Calculated properties

r2SCAN predicts that PdSi29N40 [P1, No. 1] has a formation energy of -1.16 eV per atom.

r2SCAN predicts that the Ba4O3 (100) surface [Pm-3m, No. 221] (remark: on the BaO side of (100), N next to Ba, H to O) has an energy of NH3's fragments side by side in r2SCAN of -0.51 eV.

r²SCAN+rVV10 predicts that Ca2Ga3Ge [Pmm2, No. 25] has an elongation of the equilibrium shape of 1.03, a flatness of the equilibrium shape of 1.03, a mean surface energy of the equilibrium shape of 1.004 J/m², a formation energy of a 5 nm particle of -0.434 eV per atom and a sphericity of the equilibrium shape of 0.94.

r²SCAN+rVV10 gives the Ba3MgTl (111) surface [Pmc21, No. 26] a surface energy of 0.53 J/m².

r2SCAN gives Fe3Ir13 [Amm2, No. 38] a bulk modulus of 320 GPa.

band alignment (HSE06, as a correction to r²SCAN+rVV10) gives the CuAl3P2Se2 (001) surface [P-4m2, No. 115] a limiting barrier from CdTe by HSE06 of -0.33 eV, a barrier for holes from CdTe by HSE06 at the most stable face of -0.33 eV and a barrier for electrons from CdTe by HSE06 at the most stable face of 0.64 eV.

r²SCAN+rVV10 gives Sc6O5 [C2/m, No. 12] a formation energy of -2.92 eV per atom.

r²SCAN+U predicts that NiGeF6 [R-3, No. 148] has an elongation of the equilibrium shape of 1.04, a flatness of the equilibrium shape of 1, a share of the equilibrium shape on its main form of face of 96 %, a mean surface energy of the equilibrium shape of 0.50 J/m² and a formation energy of a 5 nm particle of -2.499 eV per atom.

DD-RSH-CAM with spin-orbit coupling predicts that lanthanum borogermanate stillwellite [P31, No. 144] has a calculated band gap of 7.93 eV.

r2SCAN predicts that Rb2TiTe3O12 [R-3m] has an electronic permittivity by r2SCAN of 3.84.

r2SCAN predicts that LaAg2Bi2 [Cmcm] has a volume of 26.4 Å³ per atom.

RPBE gives the Ta2NbC2 (0001) surface [R-3m, No. 166] an adsorption energy of O by RPBE of -2.00 eV.

the study of adsorption in BEEF-vdW (on RPBE's structures) gives the η2-CuAl (010) surface [C2/m, No. 12] a spread of the adsorption energy of S over BEEF-vdW's ensemble of 0.19 eV.

r2SCAN predicts that the cubic zirconium nitride (100) surface (slab: large) has an adsorption energy of H by r2SCAN of -0.284 eV.

HSE06 with spin-orbit coupling where it matters, averaged at 300 K, over all directions predicts that Mg3Cd2Se5 [I-4m2, No. 119] has a mean hole mass in HSE06 of 1.24 mₑ.

r2SCAN gives the WMn3B4 (100) surface [Pm, No. 6] a surface energy of 2.83 J/m².

r2SCAN gives CaV3O6 [P42/nmc, No. 137] a volume of 10.3 Å³ per atom.

r2SCAN predicts that Y6MgFe2 [Immm, No. 71] has a surface energy of the lowest termination of the easiest face of 0.92 J/m² and a work function of the lowest termination of the easiest face of 3.24 eV.

r2SCAN gives Hf3N [R-3c, No. 167] a volume of 17.3 Å³ per atom.

r2SCAN predicts that the (131) surface of Mg16SbS15 [Fmm2] has a surface energy of 0.73 J/m².

r²SCAN+rVV10 predicts that SrZnPF [P4/nmm, No. 129] has a volume of 17.9 Å³ per atom. Experimentally, it has a volume of 18.31 Å³/atom (diffraction).

a hydrogen-like model (on r²SCAN's band mass) gives an interstitial Li atom (Li_i) in wurtzite zinc oxide [P63mc, No. 186] (remark: a hydrogen-like estimate) a defect's donor level, below the conduction-band bottom of 0.03 eV and a defect's deepest level, from the nearer band edge of 0.03 eV.

r2SCAN predicts that NdSc3Hf4O14 [R-3m, No. 166] (remark: 4f moments left out) has a magnetic moment of 0.00 μB per atom.

r²SCAN+rVV10 predicts that Ta2Cr [P42/mnm, No. 136] has a density of 14.13 g/cm³, an energy above competing phases of 82 meV/atom, a cohesive energy of 6.73 eV/atom and a states at Fermi level of 0.84 per eV per atom.

LDA predicts that CoNiSi4 [P4/mmm, No. 123] has a formation energy of -0.58 eV per atom.

r²SCAN+rVV10 gives NiCrTe4 [C2/m, No. 12] a density of 6.93 g/cm³, an energy above competing phases of 37 meV/atom, a cohesive energy of 3.39 eV/atom and a states at Fermi level of 0.37 per eV per atom.

BEEF-vdW, on RPBE's structures predicts that the Mg2Rh3P3 (001) surface [Immm, No. 71] has an adsorption energy of CO by BEEF-vdW of -0.76 eV.

LDA gives Ta3B2 [P4/mbm] a formation energy of -0.71 eV per atom.

r2SCAN predicts that GdAg2Au [Pmmn, No. 59] has a shear modulus of 23 GPa and a Young's modulus of 64 GPa.

DD-r²SCANH with spin-orbit coupling predicts that Mg3ZnO4 [Cm, No. 8] has an excess of the least direct gap over the band gap by DD-r2SCANH of 0.00 eV.

r2SCAN gives Sr2TmBiO6 [P21/c] a volume of 14.6 Å³ per atom.

r2SCAN gives SrYPd2 [Amm2, No. 38] a calculated band gap of 0.00 eV.